Calculated properties

Within SevenNet-0 (machine-learned potential), Ag8 F6 Te1 [R$\bar{3}$, No. 148] is found to have an atomic volume of 16.3 Å3/atom.
As measured, unstrained ZnS (P63mc) has a volume of 19.81 Å³/atom (diffraction). wurtzite ZnS (uniaxial strain ∥ [11$\bar{2}$0]: -1.2%) was studied in MS-PBEl, where its atomic volume equals 19.9 Å3/atom.
Hf2 Hg3 In6 La1 [C2/m, No. 12] was studied in AM05, where its atomic volume equals 22.1 Å3/atom.
Within GFN1-xTB (tight binding), B2 N1 P1 [I$\bar{4}$2d, No. 122] (-3.6% isotropic strain within the (001) plane) is found to have an atomic volume of 8.2 Å3/atom.
Within rVV10, RhPt [Pm-3m] is found to have an atomic volume of 15.7 Å3/atom.
ZrZnGa2 [P4/mmm] (at 1.5 GPa) was studied in DFT-r2SCAN, where its atomic volume equals 16.3 Å3/atom.
Within DFT-HSE06, C4 Ge1 Pb2 Si2 Sn1 [P1, No. 1] (uniaxial strain ∥ [001]: -1%) is found to have an atomic volume of 15.9 Å3/atom.
In experiments on Ni1 Sn3 Sr1 (I4mm), the volume is 24.44 Å³/atom (diffraction). Within MS-B86bl, Ni1 Sn3 Sr1 [I4mm, No. 107] is found to have an atomic volume of 24.6 Å3/atom.